## YPd3Au4 in I4/mmm, (100) surface, 6.1 Å film
HSE12 results
remark: doubtful
density of states within about 0.2 eV of the Fermi level: 0.234 states/eV per atom

## orthorhombic aluminium tetraoxycarbide in Cmc21, substitutional Re on the Al site (site 3 of 3), site fraction 1/16
HSE results
computed widest gap near the Fermi level: 1.734 eV
computed gap between filled and empty levels: 1.734 eV
net spin moment of the cell: 2 μB

## Ruddlesden–Popper Ba3O7Sn2, substitutional vanadium on the Sn site, site fraction 1/4
r²SCAN results
lattice constant a: 4.121 Å
lattice constant c: 21.36 Å
mean distance from the doped site to its 6 nearest neighbours: 1.979 Å
change in volume per atom: -2.227 %

## tetragonal Ag3InMg4 in P4/mmm, substitutional Ga on the In site, site fraction 1/4
DFT-LDA results
remark: doubtful: it includes the strain energy of another functional's geometry
substitution energy: -0.03 eV

## hexagonal Co5Fe in P-62m
MACE-MPA-0 (machine-learned potential) results
energy of formation: 0.01 eV/atom

## MgHg2Zn3Te6 in P3m1, Al substituting for Hg (site 2 of 2), 1 in 8
SCAN+rVV10 results
remark: doubtful: it includes the strain energy of another functional's geometry
substitution energy: -0.05 eV

## hexagonal lanthanum oxysulphide(11-20) surface in P-3m1, 4.0 Å thick layer
GGA-PBEsol results
ionization energy: 4.61 eV

## rhombohedral ordered PbS0.4Te0.6 in R-3m
r²SCAN+rVV10+SOC results
computed gap between filled and empty levels: 0.139 eV

## rhombohedral CsGdS2 in R-3m, neutral Gd vacancy defect, relative to the pure elements, supercell of 28 atoms
PET-OMat-S (machine-learned potential) results
defect formation energy: 9.25 eV

## monoclinic strontium orthogermanate in P21/c, substitutional Ga on the Ge site, site fraction 1/4
HSE results
substitution energy: 2.20 eV

## trigonal Br3K2Rb in P-3m1
DFT-LDA results
volume: 33.4 Å³/atom

## tetragonal Ga7PdY2 in P4mm, neutral interstitial H, 30-atom host supercell
r²SCAN+D3(BJ)-ATM results
density of states within about 0.4 eV of the Fermi level: 0.264 states/eV per atom

## monoclinic Al2ClITe2 in Cm, substitutional Hg on the Al site (next to 1 Cl), site fraction 1/12
r²SCAN+D3(BJ)-ATM results
substitution energy: 2.82 eV

## rhombohedral zinc orthogermanate in R-3
r²SCAN+D3(BJ) results
static permittivity: 8.0
experiment: static permittivity = 7.02 (polycrystal, infrared dispersion analysis)

## trigonal HfPt3Se8 in P-3m1, neutral Pt vacancy defect (site 2 of 2), 36-atom host supercell
HSE06+D3(BJ) results
density of states within about 0.4 eV of the Fermi level: 0.228 states/eV per atom

## trigonal GaGeO3 in P-31m
HSE results
volume: 12.5 Å³/atom